First-principles data

antifluorite disodium sulfide; mBJ (remark: doubtful); hole mass (harmonic mean over directions) 1.944 m_e
TiNbC$_{2}$ (space group P4/mmm); DFT (PBEsol); volume 10.5 Å³ per atom
rock-salt strontium monoselenide (space group Fm-3m); r2SCAN+D3(BJ); mean electron mass 0.39 electron masses
Sc$_{2}$GaN$_{3}$ (space group I4/mmm), [001] axis strained uniaxially by -1.5%; DFT (PBE); hole mass (harmonic mean over directions) 0.354 m_e
sodium antimony hexafluoride (space group Fm-3m), 5 GPa; DFT (PBEsol) (remark: without LO-TO splitting); top optical phonon 707 cm⁻¹
B2 ZrRu (space group Pm-3m), +3% biaxial strain in the (001) plane, other dimensions held; r2SCAN meta-GGA; calculated band gap 0.00 eV
Al$_{2}$PSb (space group R-3m); DFT (PBEsol); resistivity times mean free path, ρλ (in the basal plane) 9.821 10⁻¹⁶ Ω m²; resistivity times mean free path, ρλ (along c) 14.41 10⁻¹⁶ Ω m²
HfZr$_{2}$N$_{3}$ (space group I4/mmm); DFT (PBEsol); density of states within about 0.2 eV of the Fermi level 0.307 states/eV per atom; shear modulus (Hill average) 164.1 GPa; Young's modulus (Hill average) 410.4 GPa; elastic constant C11 484.4 GPa; elastic constant C12 227.1 GPa; elastic constant C13 110.9 GPa
anti-CdI2-type ditantalum carbide, biaxial ε$_{∥}$ = -2.4%, (0001) plane; RPBE (remark: doubtful); mean Fermi velocity 4.085 10⁵ m/s
GaAlPSb (space group Pmm2); TPSS; calculated smallest direct gap 0.474 eV
Lu (space group P63/mmc), +1% uniaxial strain along [0001]; DFT (PBEsol); volume 27.6 Å³ per atom [measured: unstrained Lu (P63/mmc): volume = 29.69 Å³/atom (diffraction)]
rock-salt barium monosulfide, 2 GPa; GW (G0W0@PBEsol); calculated band gap 3.30 eV [measured: BaS (Fm-3m) at ambient pressure: band gap = 3.78 eV]
HfTiNbN3 (space group I4mm); PET-MAD-S 1.6 (machine-learned potential); bulk modulus 235 GPa
rock-salt barium monoselenide, biaxial ε$_{∥}$ = +1%, (001) plane; GW (G0W0@PBE); calculated band gap 3.11 eV [measured: unstrained BaSe (Fm-3m): band gap = 3.58 eV]
delta-titanium(II) hydride, 4 GPa; DFT (PBEsol); volume 6.8 Å³ per atom [measured: TiH2 (Fm-3m) at ambient pressure: volume = 7.42 Å³/atom (diffraction)]
Al$_{3}$PAs$_{2}$ (space group I-4m2); DFT-LDA; transverse speed of sound in a polycrystal 3.589 km/s; elastic Debye temperature 427.2 K